DFT results

Ni$_{2}$ZrB$_{2}$ in I4/mmm, #139 by HSE12+SOC -> theoretical electronic band gap 0.00 eV
BeNaP in P$\bar{6}$m2, #187 by ωB97X -> theoretical electronic band gap 5.78 eV
HfSSe in P$\bar{3}$m1, #164 by sX-LDA -> theoretical electronic band gap 1.00 eV
NaAgPtF6 in P312 by DD-PBE0 -> theoretical electronic band gap 6.03 eV
Li$_{2}$NaRbS$_{2}$ in P4mm, #99 by DD-PBE0 -> theoretical electronic band gap 4.16 eV
Na2ZnSnCl6 in R3 by DFT-PBEsol -> theoretical electronic band gap 2.60 eV
magnesium metavanadate (MgV$_{2}$O$_{6}$) in C2/m, #12, external pressure of 16 GPa by DD-r²SCANH -> theoretical electronic band gap 4.18 eV
Cu$_{4}$NaP$_{3}$ in R$\bar{3}$m, #166 by hybrid DFT (HSE06) -> theoretical electronic band gap 0.00 eV
AgCsI$_{2}$ in P4/nmm, #129 by DD-r²SCANH -> theoretical electronic band gap 3.55 eV
SnZr$_{6}$Zn in P$\bar{6}$m2, #187 by hybrid DFT (HSE06) -> theoretical electronic band gap 0.00 eV
Al3PBi2 in P3m1, on the lattice of Al3PSb2 by hybrid DFT (HSE06) -> theoretical electronic band gap 0.26 eV
bcc molybdenum, ε$_{biax}$ = +1.6% in the (111) plane by DFT (r2SCAN) -> theoretical electronic band gap 0.00 eV [experiment: unstrained Mo (Im-3m): band gap 0 eV (a metal, no gap)]